Q: What does PBEsol give for B1 zinc(II) sulfide (remark: doubtful)?
A: The density of states within about 0.2 eV of the Fermi energy is 0.135 states/eV per atom.

Q: What does PBE+D3(BJ) give for monoclinic Mo4S3Se5 (Cm, no. 8)?
A: The mean Mo-site bond distance (CN = 6) is 2.480 angstrom.

Task: estimate the rigid-ion Morse (force field) result for orthorhombic SnTiO4 (Pnc2, no. 30) (-1.6% uniaxial strain parallel to [010]).
Answer: E_strain 2.007 meV/atom and uniaxial stress σ (positive in tension) -3.562 GPa

Task: estimate the PBEsol result for tetragonal carborundum (SiC) (I-4m2, no. 119).
Answer: cell volume per atom 11 Å^3/atom
When SiC (51-layer polytype, R3m) is measured, the volume is 10.34 Å³/atom (diffraction).

Q: What does PBE0@PBE give for 3R-WS2 (R3m)?
A: The computed minimum direct energy gap is 3.090 eV.
Experimentally, WS2 (R3m) has a smallest direct gap of 2.06 eV (3R, 77 K, A exciton transition energy, exciton binding not added).

Task: estimate the rVV10 result for hexagonal GaBNP (P-6m2, no. 187).
Answer: formation enthalpy -0.1 eV/atom

Task: estimate the PBE result for tetragonal hafnium zirconate (HfZrO4) (I4_1/a, no. 88).
Answer: a-axis lattice constant 5.099 angstrom, c lattice constant 10.51 angstrom, density 8.111 g/cc and mean nearest-neighbor separation 2.065 angstrom

Q: What does rVV10 give for rhombohedral GeBiSbTe4 (R-3m, no. 166) (at 2 GPa)?
A: The directionally averaged hole effective mass (harmonic mean) is 0.045 m₀.

Task: estimate the PBEsol result for monoclinic ZrHf2GeO8 (P2, no. 3).
Answer: computed bandgap 3.8 eV

Task: estimate the vdW-DF result for WTaSeTe3 (P3m1).
Answer: density of states within about 0.2 eV of the Fermi energy 0.617 states/eV per atom

Task: estimate the PBEsol result for trigonal CuCrSeTe (P3m1, no. 156).
Answer: formation enthalpy -0.1 eV/atom

Q: What does r2SCAN+rVV10 give for monoclinic HfY2GeO7 (Cm, no. 8)?
A: The effective mass of electrons is 0.60 m₀.

Task: estimate the PBEsol result for tetragonal CsAs4F13 (I-4, no. 82) (remark: doubtful).
Answer: a-axis lattice constant 9.571 angstrom
Experimentally, it has a = 9.568, c = 6.726 Å (200 K, diffraction).

Q: What does r2SCAN give for orthorhombic ReW3Se6Te2 (Pmm2, no. 25)?
A: The density of states within about 0.4 eV of the Fermi energy is 0.214 states/eV per atom.

Task: estimate the LDA result for monoclinic AlInSc2N4 (P2/m, no. 10).
Answer: effective mass of electrons 0.51 m₀

Task: estimate the rVV10 result for Ta2Mo2SeTe7 (Pm) (+0.75% biaxial strain in the (001) plane).
Answer: cell volume per atom 27 Å^3/atom